When Ga₂CS [P-4m2, No. 115] is calculated with GGA-PBEsol, the V/N is 15.6 Å3/atom.
We ran PET-OMat-S (machine-learned potential) on the lanthanum tin lead oxide La₄SnPbO₁₀ [P2/m, No. 10] (+1.5% [010] uniaxial strain) and found that its V/N is 14.2 Å3/atom.
We ran CHGNet 0.3.0 (machine-learned potential) on the strontium titanium aluminum oxide Sr₃TiAl₂O₉ [P-3m1, No. 164] and found that its V/N is 11.6 Å3/atom.
When NaMnO2 [P2/c] is calculated with PET-OMat-S (machine-learned potential), the V/N is 11.4 Å3/atom. In experiments on NaMnO2 (C2/m), the volume is 10.70 Å³/atom (diffraction).
When elemental antimony [P4/mmm, No. 123] is calculated with SevenNet-0 (machine-learned potential), the V/N is 30.0 Å3/atom. Experiment gives Sb (R-3m) a volume of 30.14 Å³/atom (diffraction).
We ran GGA-PBEsol on SnGe₄S₃Te₂ [R3m, No. 160] (+2.4% biaxial strain parallel to (0001)) and found that its V/N is 23.3 Å3/atom.
We ran LDA on Ni5GaP [P4/mmm] (-1.6% biaxial strain in the (100) plane) and found that its V/N is 10.7 Å3/atom.
When intermetallic WAu₅ [P-62m, No. 189] (+2.4% biaxial strain parallel to (0001)) is calculated with PET-OMAD-S (machine-learned potential), the V/N is 17.0 Å3/atom.
We ran GGA-PBEsol on intermetallic MgScTi₄Ni₆ [I4/mmm, No. 139] and found that its V/N is 13.7 Å3/atom.
When C₂₈H₁₄F₂N₄ [P-1, No. 2] is calculated with r2SCAN+D3(BJ), the V/N is 10.5 Å3/atom.
We ran r²SCAN on intermetallic SrCaCo₈Sn₄ [I422, No. 97] and found that its V/N is 17.6 Å3/atom.
When Fe3Rh [Fm-3m] is calculated with r²SCAN, the V/N is 12.7 Å3/atom.